DFT results

cubic double perovskite NaBa2OsO6 was studied in r2SCAN+rVV10, where its largest atomic moment equals 0.44 μB, its magnetisation equals 0.08 T, its size of the spin polarisation at Fermi level equals 95 % and its lead of parallel spins over the best other order equals 12 meV per magnetic atom. Experiment gives NaBa2OsO6 (Fm-3m) a net moment of 0.02 μB/atom (in a saturating field, roughly, the net moment of a canted antiferromagnet, at a low temperature, by magnetisation measurements, on a single crystal). tetragonal CoFe2O2F4 in P42/mnm was studied in DFT (r2SCAN) (remark: the magnetic order is undecided), where its largest atomic moment equals 3.82 μB, its magnetisation equals 0.00 T and its lead of parallel spins over the best other order equals -138 meV per magnetic atom. Within DFT (r2SCAN), PbMo6S8 in R-3 (remark: the magnetic order is undecided) is found to have a largest atomic moment of 0.12 μB, a magnetisation of 0.06 T, a size of the spin polarisation at Fermi level of 11 % and a lead of parallel spins over the best other order of 1 meV per magnetic atom. monoclinic AgMnCrO5 in C2/c was studied in r2SCAN+rVV10, where its largest atomic moment equals 3.01 μB, its magnetisation equals 0.50 T, its size of the spin polarisation at Fermi level equals 100 % and its lead of parallel spins over the best other order equals 36 meV per magnetic atom. Within DFT (r2SCAN), tetragonal La3MnN4H in I4/mcm is found to have a largest atomic moment of 2.02 μB, a magnetisation of 0.00 T and a lead of parallel spins over the best other order of -112 meV per magnetic atom. Within r2SCAN+U, monoclinic FeS2O6F2 in C2 is found to have a largest atomic moment of 3.51 μB, a magnetisation of 0.00 T and a lead of parallel spins over the best other order of -1 meV per magnetic atom. monoclinic Cr2WMoO8 in C2 was studied in DFT (r2SCAN), where its largest atomic moment equals 2.95 μB, its magnetisation equals 0.00 T and its lead of parallel spins over the best other order equals -23 meV per magnetic atom. tetragonal K2WCl6 in I4/mmm was studied in r2SCAN+rVV10, where its largest atomic moment equals 1.16 μB, its magnetisation equals 0.00 T and its lead of parallel spins over the best other order equals -5 meV per magnetic atom. Within DFT (r2SCAN), tetragonal KMn3CuP3 in P4/nmm is found to have a largest atomic moment of 3.60 μB, a magnetisation of 0.00 T, a size of the spin polarisation at Fermi level of 0.0 % and a lead of parallel spins over the best other order of -353.5 meV per magnetic atom. Li2TcO3 in C2/c was studied in DFT (r2SCAN), where its largest atomic moment equals 1.57 μB and its magnetisation equals 0.00 T. Within r2SCAN+rVV10, monoclinic NiCoFe2Se8 in P2 is found to have a largest atomic moment of 1.26 μB, a magnetisation of 0.17 T, a size of the spin polarisation at Fermi level of 99 % and a lead of parallel spins over the best other order of 13 meV per magnetic atom. Li7Sn in Im-3m was studied in DFT (r2SCAN), where its largest atomic moment equals 0.07 μB, its magnetisation equals 0.07 T, its size of the spin polarisation at Fermi level equals 13 % and its lead of parallel spins over the best other order equals 1 meV per magnetic atom. Within r2SCAN+U, A-site-ordered perovskite Cu3Mn4ThO12 is found to have a largest atomic moment of 3.12 μB, a magnetisation of 0.64 T, a size of the spin polarisation at Fermi level of 100 % and a lead of parallel spins over the best other order of -56 meV per magnetic atom. Experiment gives Cu3Mn4ThO12 (Im-3) a saturation moment per atom of 0.45 μB. Within DFT (r2SCAN), cubic Gd2MgZn in Fm-3m is found to have a largest atomic moment of 7.36 μB, a magnetisation of 1.80 T, a size of the spin polarisation at Fermi level of 0.0 % and a lead of parallel spins over the best other order of 5.4 meV per magnetic atom. orthorhombic CrS3 in Pnnm was studied in DFT (r2SCAN), where its largest atomic moment equals 2.70 μB, its magnetisation equals 0.00 T and its lead of parallel spins over the best other order equals -14.5 meV per magnetic atom. Within r2SCAN+U, kalsilite-type KFeSiO4 is found to have a largest atomic moment of 3.81 μB, a magnetisation of 0.00 T and a lead of parallel spins over the best other order of -9 meV per magnetic atom. Within DFT (r2SCAN), orthorhombic BiOsO4 in Cmcm is found to have a largest atomic moment of 0.88 μB, a magnetisation of 0.00 T and a lead of parallel spins over the best other order of -154 meV per magnetic atom. rhombohedral CrRuCl6 in R-3 was studied in r2SCAN+U (remark: the magnetic order is undecided), where its largest atomic moment equals 2.75 μB, its magnetisation equals 0.12 T, its size of the spin polarisation at Fermi level equals 100 % and its lead of parallel spins over the best other order equals 0.0 meV per magnetic atom. Within r2SCAN+rVV10, rhombohedral CrAsO3 in R-3 is found to have a largest atomic moment of 2.32 μB, a magnetisation of 0.00 T and a lead of parallel spins over the best other order of -144 meV per magnetic atom. Within r2SCAN+rVV10, CsSrFe4As4 in P4/mmm is found to have a largest atomic moment of 2.88 μB, a magnetisation of 0.00 T, a size of the spin polarisation at Fermi level of 0.0 % and a lead of parallel spins over the best other order of -230 meV per magnetic atom. rhombohedral Li2WTcO6 in R3 was studied in DFT (r2SCAN), where its largest atomic moment equals 1.55 μB, its magnetisation equals 0.00 T and its lead of parallel spins over the best other order equals -67 meV per magnetic atom. Fe(SeO4)F in C2/c was studied in DFT (r2SCAN), where its largest atomic moment equals 3.94 μB, its magnetisation equals 0.00 T and its lead of parallel spins over the best other order equals -82 meV per magnetic atom. BaMn2O4 in Pbcm was studied in r2SCAN+U+rVV10, where its largest atomic moment equals 3.30 μB, its magnetisation equals 0.25 T and its lead of parallel spins over the best other order equals -42 meV per magnetic atom. monoclinic Cs3CoO3I in P21 was studied in r2SCAN+U+rVV10, where its largest atomic moment equals 2.85 μB, its magnetisation equals 0.00 T and its lead of parallel spins over the best other order equals -235.2 meV per magnetic atom. Within DFT (r2SCAN), Li3OsO4 in P2/c is found to have a largest atomic moment of 1.24 μB, a magnetisation of 0.00 T and a lead of parallel spins over the best other order of -40 meV per magnetic atom. Within DFT (r2SCAN), hexagonal EuBeP in P-6m2 is found to have a largest atomic moment of 6.91 μB, a magnetisation of 1.64 T, a size of the spin polarisation at Fermi level of 12 % and a lead of parallel spins over the best other order of 17 meV per magnetic atom. trigonal Cs2CuVCl6 in P-3m1 was studied in r2SCAN+U+rVV10 (remark: the magnetic order is undecided), where its largest atomic moment equals 1.82 μB and its magnetisation equals 0.09 T. orthorhombic LiRuO2 in Pnnm was studied in DFT (r2SCAN) (remark: the magnetic order is undecided), where its largest atomic moment equals 0.15 μB, its magnetisation equals 0.08 T, its size of the spin polarisation at Fermi level equals 7 % and its lead of parallel spins over the best other order equals 0.0 meV per magnetic atom. tetragonal NaCa4SnSi2 in I4/mcm was studied in DFT (r2SCAN), where its largest atomic moment equals 0.05 μB, its magnetisation equals 0.02 T, its size of the spin polarisation at Fermi level equals 42 % and its lead of parallel spins over the best other order equals 2 meV per magnetic atom. orthorhombic KFe2S3 in Cmcm was studied in DFT (r2SCAN), where its largest atomic moment equals 3.07 μB, its magnetisation equals 0.00 T and its lead of parallel spins over the best other order equals -525 meV per magnetic atom. Within r2SCAN+rVV10, tetragonal KMnP in P4/nmm is found to have a largest atomic moment of 3.88 μB, a magnetisation of 0.00 T and a lead of parallel spins over the best other order of -679 meV per magnetic atom. In experiments on it, the ordered moment is 3.96 μB (powder, for Mn, 12 K, neutron diffraction). Within DFT (r2SCAN), cubic Ag2RuO4 in Fd-3m is found to have a largest atomic moment of 0.73 μB, a magnetisation of 0.00 T and a lead of parallel spins over the best other order of -44 meV per magnetic atom.